{"compound": "cesium bismuth bromide (Cs3Bi2Br9)", "space_group": "P-3m1, No. 164", "system": "-1.5% equibiaxial strain in (0001)", "method": "GGA-PBEsol", "calculated energy gap [eV]": 2.4, "observed": "unstrained Cs3Bi2Br9 (P-3m1): optical gap 2.84 eV (spectroscopic ellipsometry)"}
{"compound": "Mg3Zn4S5Se2", "space_group": "R3m, No. 160", "method": "HSE", "calculated energy gap [eV]": 3.0}